cubic perovskite PbSnO₃ (Pm3̄m, no. 221) / LAK / cell volume per atom 13.8 Å³/atom [experimental value: PbSnO3 (Fd-3m): volume 15.39 Å³/atom (diffraction)]
chalcopyrite CuGaTe2 (I-42d), -0.75% uniaxial strain along [001] / PET-MAD-S 1.6 (machine-learned potential) / cell volume per atom 27.4 Å³/atom
NbNiSi (F4̄3m, no. 216), pressurized to 6 GPa / GGA-PBEsol / calculated bandgap 0.00 eV
TaNbAsP (Imm2, no. 44), +1.5% biaxial strain parallel to (001) / vdW-DF (remark: doubtful: the average over energy may be far from the value at the Fermi level itself, and can even change the other way) / average DOS within approximately ±0.2 eV of the Fermi level 0.172 states/eV per atom
ordered W₀.₅Mo₀.₅O₃ (Pmma, no. 51), -1% biaxial strain parallel to (100) / GGA-PBE (remark: doubtful: the gap is so narrow that the bands may be inverted) / m_h* (harmonic average over directions) 1.653 m₀
cubic SrMnO₃ / HSE03 (remark: not the ground state) / magnetic moment 0.60 μB per atom
CuIn₂O₄ (Fd3̄m, no. 227) / r²SCAN / unit cell dimension a 8.923 angstrom / ρ 6.678 g cm⁻³ / mean nearest-neighbor separation 2.068 angstrom
Ta₃VN₄O₄ (Cm, no. 8), ε_[010] = +1.5%, uniaxial / SevenNet-l3i5+D3(BJ) (machine-learned potential) / cell volume per atom 13.4 Å³/atom
ordered Ga₀.₅Al₀.₅P (P3m1, no. 156), pressurized to 4 GPa / r²SCAN (remark: without LO-TO splitting) / highest-frequency Γ mode without LO–TO splitting 476 cm⁻¹
CsCl-type NdCd, +2% biaxial strain parallel to (110) / LAK / magnetic moment 1.99 μB per atom
rhombohedral In₂O₃ / PBEsol+D3 (remark: doubtful: it includes the strain energy of another functional's geometry) / E_f -1.69 eV/atom [experimental value: formation enthalpy -925.92 kJ/mol (α, 298 K)]
SrCu2N2 (P2/m), -1.5% biaxial strain in the (010) plane / r2SCAN+D3(BJ) / average DOS within approximately ±0.2 eV of the Fermi level 0.644 states/eV per atom
TiC₂O₆ (C2, no. 5) / GGA-PBE / cell volume per atom 10.2 Å³/atom
orthorhombic tridymite (SiO₂) (C222₁, no. 20), ε_[100] = -2.4%, uniaxial / non-SCC DFTB (tight binding) / cell volume per atom 13.4 Å³/atom [experimental value: unstrained SiO2 (C2221): volume 15.08 Å³/atom (diffraction)]
AlBAs₂ (P6̄m2, no. 187) / PBE+D3(BJ) (remark: doubtful) / c lattice constant 6.665 angstrom
Zr2Ti2CN3 (R-3m), +1.5% biaxial strain in the (0001) plane / MACE-MPA-0 (machine-learned potential) / E_strained − E_unstrained 6.900 meV atom⁻¹ / average in-plane stress (tensile positive) 6.556 GPa